Crystal	Symmetry	Case	Method	Remark	Result	experimental value
F6 K1 Li1 Zr1	#149	-	WC	doubtful	direction-averaged hole mass m$_{h}$ (harmonic mean) 8.146 m_e	-
WSnS2Se2	P-3m1	on the lattice of VSnS2Se2	r2SCAN+rVV10	-	DOS near E$_{F}$ (about ±0.2 eV) 0.241 states/eV per atom	-
Al2 In1 N1 P2	#44	-	PET-MAD-S 1.6 (machine-learned potential)	without LO-TO splitting	top zone-centre optical mode 700 cm^-1	-
Ag2 As1 Bi1 O6	#5	-1.2% uniaxial strain along [100]	r2SCAN+SOC	-	calculated energy band gap 0.00 eV	-
Cs6Te2SeS	P3	-	HSE	-	lowest q = 0 optical phonon frequency ν$_{opt}$ (minus sign if imaginary) 39.00 cm^-1	-
CdZn2S2Se	Imm2	-	vdW-DF3-opt2	-	cell volume per atom 22.4 A^3/atom	-
Cd2 S3 Se1 Zn2	#35	+3.6% uniaxial strain along [010]	Stillinger-Weber (force field)	-	energy difference ΔE with respect to the unstrained lattice 9.388 meV atom⁻¹; uniaxial tensile stress (negative in compression) 3.601 GPa	-
InTe-II	-	-	TM	-	DOS near E$_{F}$ (about ±0.2 eV) 0.479 states/eV per atom; average Fermi velocity 9.550 10⁵ m/s	-
WIr3	Pm-3m	-	GGA-PBEsol	-	calculated energy band gap 0.00 eV	-
Ta2 Ti3 Zr1	#123	-	optB86b-vdW	-	E$_{form}$ 0.08 eV/atom	-
Bi1 O7 Y3	#63	-	GGA-PBEsol	-	CBM effective mass 0.60 m_e	-
Li1 Rb1 Sb1 Tl1	#160	-	GGA-PBEsol	-	K$_{0}$ 18 GPa	-
hexagonal Mn$_{3}$Ge	-	-	LDA+SOC	-	magnetic moment 1.42 Bohr magnetons per atom	Mn3Ge (D0_22, I4/mmm): saturation moment per atom 0.23 μB (298 K, composition Mn3.4Ge)
Al1 Cd1 La1 Y1	#216	-	HISS	-	K$_{0}$ 58 GPa	-
Al3 Pt1 Rh2	#123	-	SevenNet-0 (machine-learned potential)	-	ω$_{max}$(Γ) of the simulation cell 355.4 cm^-1	-
Sn2TaNbO7	Cm	-	SevenNet-l3i5 (machine-learned potential)	-	K$_{0}$ 75 GPa	-
Ag1 Be1 Na1 Se4 Si1	#82	-	PET-OMat-S (machine-learned potential)	-	cell volume per atom 23.6 A^3/atom	-
BaLuAgSe3	Cmcm	-	PET-OMAD-S (machine-learned potential)	-	G$_{Hill}$ 20.44 GPa; Young's modulus (Voigt–Reuss–Hill average) 52.93 GPa; Poisson's ratio from the Hill-averaged bulk and shear moduli 0.295; v$_{L}$ (polycrystal) 3.143 km s⁻¹; v$_{t}$ (polycrystal) 1.695 km s⁻¹; Debye temperature derived from elastic moduli 191.2 K	-
orthorhombic BiVO$_{4}$	-	-	r2SCAN+D3(BJ)	-	E$_{form}$ -2.12 eV/atom	-
C2 Sb1 Sc4 Te1	#187	-	HSE	-	DOS near E$_{F}$ (about ±0.2 eV) 0.240 states/eV per atom	-
Sc4NiIr3	I4/mmm	-	HLE17	-	DOS near E$_{F}$ (about ±0.2 eV) 0.491 states/eV per atom	-
Ge1 La1 Pt1	#43	-	BEEF-vdW	-	DOS near E$_{F}$ (about ±0.4 eV) 0.670 states/eV per atom	-
TiOs2Sn	Fm-3m	-	HSEsol	-	calculated energy band gap 0.59 eV	-
Se3 Sr2	#109	at 2 GPa	mBEEF	-	cell volume per atom 27.9 A^3/atom	-
O2 Rb1 Sc1	#194	at 3 GPa	r²SCAN	-	cell volume per atom 14.2 A^3/atom	O2 Rb1 Sc1 (P63/mmc) at ambient pressure: volume 14.63 Å³/atom (diffraction)
Hf2 N4 Nb1 Zr1	#156	-	AM05	doubtful: it includes the strain energy of another functional's geometry	E$_{form}$ -1.62 eV/atom	-
Ru2 Ta1	#65	-	HSE12	without LO-TO splitting	top zone-centre optical mode 244 cm^-1	-
S4 Sc3	#139	-	r²SCAN	-	a 5.184 Å; lattice constant c 10.26 Å; volumetric mass density 3.168 g/cm³; mean NN distance 2.563 Å; minimum first-shell distance around S 2.559 Å; maximum first-shell S–neighbour separation r$_{max}$ 2.592 Å	-
I2 Li1	#2	-	SevenNet-l3i5 (machine-learned potential)	-	cell volume per atom 38.1 A^3/atom	-
Ag1 Cu1 Sn1 Te4 Zn1	#82	-	r2SCAN0	-	cell volume per atom 30.1 A^3/atom	-
CsPbInCl6	P312	-2.4% uniaxial strain along [11-20], other dimensions held	MS1	-	calculated min. direct gap 4.048 eV	-
BaRhAl6	P4/mmm	-	SOGGA	without LO-TO splitting	top zone-centre optical mode 383 cm^-1	-